First-principles data

PET-OMat-S (machine-learned potential) gives monoclinic ordered Sn0.25Ge0.75S0.5Te0.375Se0.125 in Cm, No. 8 a mean atomic volume of 25 Å3/atom. HSE06 predicts that the (10-10) surface plane of hexagonal Ta-Pd-Al compound Ta2PdAl3 in P63/mmc, No. 194 (13.4 Å film) has a N(E) within ~0.2 eV of EF of 0.412 states/eV per atom. r2SCAN predicts that a neutral Br-on-Cl antisite in trigonal Cs3ClBr2 in P-3m1, No. 164 (24-atom cell) has a theoretical max. energy gap near EF of 4.999 eV and a theoretical occupied-unoccupied gap of 4.999 eV. PET-OMat-S (machine-learned potential) gives a neutral Cu monovacancy (site 1 of 4) in monoclinic Au-Cu compound Au5Cu7 in C2/m, No. 12 (36-atom cell, Cu-rich) a formation enthalpy of 0.6 eV. r²SCAN+rVV10 gives Co substituting for Ni in wolframite-type NiMoO4 in P2/c (1 in 4) (remark: not the ground state) a theoretical max. energy gap near EF of 0.817 eV and a theoretical occupied-unoccupied gap of 0.817 eV. As measured, undoped NiMoO4 (P2/c) has a band gap of 1.7 eV (polycrystal, 295 K, optical reflectance edge). rMS-RPBEl gives Cl on the S site (site 3 of 4) in monoclinic PtSTe in Pm, No. 6 (1 in 16) (remark: doubtful: it includes the strain energy of another functional's geometry) a substitutional energy of 0.2 eV. N12 predicts that RbMnSe2 in I-4m2 has a magnetic moment of 1.0 μ_B/atom. HSE06 gives a (110) film of Mg2YAg (about 7 Å thick) a work function of 3.6 eV. PET-MAD-S 1.6 (machine-learned potential) gives tetragonal Ta-Mo compound Ta2Mo5 in I4/mmm, No. 139 a ΔHf of -0.1 eV atom⁻¹. MACE-MPA-0 (machine-learned potential) predicts that a neutral Co monovacancy in tetragonal MgCoNi2C (magnesium cobalt nickel carbide) in P4/mmm, No. 123 (30-atom cell, from the pure elements) has a formation enthalpy of 0.9 eV. PBEsol gives S on the Te site in monoclinic Sc4CuTe (scandium copper telluride) in P21/m, No. 11 (1 in 4) a N(E) within ~0.4 eV of EF of 1.102 states/eV per atom. DD-RSH-CAM predicts that Na on the Sr site (9-fold site) in orthorhombic Sr2BN2F in Pnma, No. 62 (1 in 16) (remark: doubtful: the moment doesn't fit the electron count, so bands are partly filled on this k-mesh) has a net spin magnetization integrated over the cell of 0.505 μ_B and a largest atomic spin magnetic moment of 0.086 μ_B. WC predicts that a (001) film of Fe4Co3 (about 10 Å thick ({100} on the underlying cubic axes), with Mn for the outermost Fe) has a N(E) within ~0.2 eV of EF of 0.424 states/eV per atom, a near-EF spin polarization of -22.31 % and a largest atomic spin magnetic moment of 3.671 μ_B. HSE06 gives a neutral Pt-on-La antisite in tetragonal ordered LaPt2Sn0.5Si1.5 in P-4m2, No. 115 (30-atom cell, from the pure elements) (remark: doubtful: it includes the strain energy of another functional's geometry) a formation enthalpy of 4.4 eV. r²SCAN+D3(BJ)-ATM gives a nanosheet of monoclinic TaTi2Sn2Se10 (tantalum titanium tin selenide) in C2/m, No. 12 (1 layer) (remark: doubtful: the cells may differ in a second way, such as a distortion that only some of them made, so their differences needn't come from the stated change) a N(E) within ~0.2 eV of EF of 0.316 states/eV per atom. PBEsol predicts that tetragonal Ti-Ag-Ga compound TiAg2Ga in P4/mmm, No. 123 has a theoretical band gap Eg of 0.0 eV. r²SCAN+rVV10 predicts that F on the O site (site 3 of 12) in triclinic Sr3LaTa2Fe2O12 in P1, No. 1 (4.17% F) has a N(E) within ~0.4 eV of EF of 0.136 states/eV per atom, a near-EF spin polarization of -100 %, a net spin magnetization integrated over the cell of 17 μ_B and a largest atomic spin magnetic moment of 3.759 μ_B. MACE-MPA-0 (machine-learned potential) predicts that P on the Sn site in tetragonal Sr2SnO4 (strontium tin oxide) in P42/ncm, No. 138 (1 in 4) (remark: doubtful) has a substitutional energy of 0.2 eV. PBEsol predicts that monoclinic TiTa2Te4 (titanium tantalum telluride) in C2/m, No. 12 has a mean atomic volume of 23 Å3/atom. HSE06 predicts that tetragonal Cs2GeCl5Br in I4mm, No. 107 has a mean atomic volume of 33 Å3/atom. vdW-DF2 predicts that Cd on the Hg site (4-fold site) in orthorhombic HgS (mercury sulfide) in Pmn21, No. 31 (1 in 12) (remark: doubtful: it includes the strain energy of another functional's geometry) has a substitutional energy of -1.3 eV. rev-vdW-DF2 gives a neutral Se vacancy (site 1 of 4) in Sc2GeSe4 in R3m (28-atom cell, from the pure elements) (remark: doubtful: it includes the strain energy of another functional's geometry) a formation enthalpy of 2.2 eV. MACE-MPA-0 (machine-learned potential) predicts that a neutral Ba self-interstitial in monoclinic Ba2SrB2O6 in C2/m, No. 12 (33-atom cell, from the pure elements) has a formation enthalpy of 3.7 eV. r2SCAN gives tetragonal Cu4Si (copper silicide) in I4/m, No. 87 a ΔHf of 0.0 eV atom⁻¹.